DFT results

According to LDA, ScZn (space group Fd$\bar{3}$m) has a calculated band gap of 0.00 eV.

According to GW (G0W0@PBE), half-Heusler titanium nickel stannide (space group F$\bar{4}$3m) has a calculated band gap of 0.70 eV.

According to GW (G0W0@PBE), rock-salt BaS (space group Fm-3m) (-1% biaxial strain in the (001) plane) has a calculated band gap of 3.51 eV. In the lab, unstrained BaS (NaCl structure, Fm-3m) shows a band gap of 3.81 eV (2 K, indirect, X-Gamma).

According to LDA (VWN), BeZnS2 (space group P-4m2) has a calculated band gap of 2.89 eV.

At the PBE0 level, vacancy-ordered double perovskite cesium titanium(IV) chloride shows a calculated band gap of 4.34 eV. In experiments on Cs2TiCl6 (Fm-3m), the optical gap is 2.54 eV (film, optical absorption onset).

At the r²SCAN level, cubic perovskite caesium cadmium fluoride (-1% biaxial strain in the (001) plane) shows a calculated band gap of 4.07 eV.

At the PBE0@PBE level, c-elemental silicon (at 6 GPa) shows a calculated band gap of 1.64 eV. When Si (cubic, Fd-3m) at ambient pressure is measured, the band gap is 1.12 eV (298 K).

At the r2SCAN+D3(BJ) level, zinc-blende aluminium arsenide (space group F$\bar{4}$3m) (+1.5% biaxial strain in the (110) plane, other dimensions held) shows a calculated band gap of 1.74 eV. In the lab, unstrained AlAs (F-43m) shows a band gap of 2.16 eV (approximate).

At the HSEsol level, ZnTe (space group F-43m) shows a calculated band gap of 2.12 eV. As measured, it has a band gap of 2.26 eV (cubic, 300 K).

According to SCAN, NaCl-type sodium bromide (-0.5% biaxial strain in the (110) plane) has a calculated band gap of 5.00 eV. Experimentally, unstrained NaBr (Fm-3m) has a band gap of 7.7 eV (single crystal).

According to HSE06@PBE, Ca$_{2}$PI (space group R$\bar{3}$m) has a calculated band gap of 2.43 eV.

At the revPBE level, SrTe (strontium monotelluride) (space group Fm$\bar{3}$m) (on the lattice of BaTe) shows a calculated band gap of 2.08 eV. Experiment gives unstrained SrTe (Fm-3m) a smallest direct gap of 3.6 eV (optical spectroscopy).

According to HSE06, Ta$_{2}$NbN$_{3}$ (space group R32) has a calculated band gap of 0.00 eV.

At the RPBE+D3 level, purple plague (gold dialuminide) (space group Fm$\bar{3}$m) shows a calculated band gap of 0.00 eV. Experimentally, it has a band gap of 0 eV (a metal, no gap).

According to LDA, antifluorite Rb2Te (space group Fm-3m) has a calculated band gap of 1.72 eV. Experiment gives Rb2Te (phase not stated) a band gap of 3.3 eV.

According to GW (G0W0@PBE), B$_{4}$AsN$_{3}$ (space group P$\bar{4}$3m) has a calculated band gap of 1.70 eV.

According to PBE, V3CdN (space group Pm-3m) has a calculated band gap of 0.00 eV.

At the MS2 level, LaScO3 (space group P-6m2) shows a calculated band gap of 1.75 eV. As measured, LaScO3 (Pnma) has a band gap of 6.0 eV (onset of optical conductivity).

At the GW (G0W0@PBE) level, zinc-blende beryllium monosulfide (+0.8% uniaxial strain along [111]) shows a calculated band gap of 4.55 eV. Experimentally, unstrained BeS (F-43m) has a band gap of 5.5 eV.

According to GW (G0W0@PBEsol), cubic zinc monoselenide (-2.4% uniaxial strain along [001]) has a calculated band gap of 2.28 eV. When unstrained ZnSe (cubic, F-43m) is measured, the band gap is 2.8 eV.

According to GW (G0W0@PBE), fluorite CdF2 (space group Fm-3m) (at 5 GPa) has a calculated band gap of 5.78 eV. In experiments on CdF2 (cubic fluorite, Fm-3m) at ambient pressure, the band gap is 8.0 eV.

According to LDA, NaInSe$_{2}$ (space group R$\bar{3}$m) (on the lattice of NaInS2) has a calculated band gap of 0.82 eV.

At the PBE+SOC level, NbAl (space group P-3m1) shows a calculated band gap of 0.00 eV.

According to HSE06@PBE, antifluorite dilithium telluride (at 3 GPa) has a calculated band gap of 2.99 eV.

At the r²SCAN level, NiCuSn$_{2}$ (space group P$\bar{3}$m1) (on the lattice of AuCuSn2) shows a calculated band gap of 0.00 eV.

At the RPBE level, beta-dimagnesium silicide (+3% uniaxial strain along [111], other dimensions held) shows a calculated band gap of 0.18 eV. In the lab, unstrained Mg2Si (antifluorite, Fm-3m) shows a band gap of 0.77 eV (0 K).

According to LDA, Cs$_{3}$Bi (tricesium bismuthide) (space group Fm$\bar{3}$m) has a calculated band gap of 0.53 eV. As measured, it has a band gap of 0.55 eV (β).

According to r²SCAN, SnSi$_{2}$ (space group I$\bar{4}$m2) (on the lattice of GeSi2) (remark: doubtful: so small a gap may close between the k-points) has a calculated band gap of 0.06 eV.

According to GW (G0W0@PBEsol), c-boron monophosphide (-2.4% uniaxial strain along [111]) has a calculated band gap of 1.65 eV. Measurements on unstrained BP (F-43m) find a band gap of 2.0 eV (300 K).

According to PBE, body-centered cubic molybdenum (+2.25% shear strain between [110] and [001]) has a calculated band gap of 0.00 eV. In the lab, unstrained Mo (Im-3m) shows a band gap of 0 eV (a metal, no gap).

At the GW (G0W0@PBE) level, rock-salt SrS (space group Fm-3m) (+0.75% biaxial strain in the (001) plane) shows a calculated band gap of 3.89 eV. Measurements on unstrained SrS (Fm-3m) find a band gap of 4.1 eV (298 K).

At the HSE06@PBE level, InI (indium monoiodide) (space group Cmcm) shows a calculated band gap of 1.72 eV.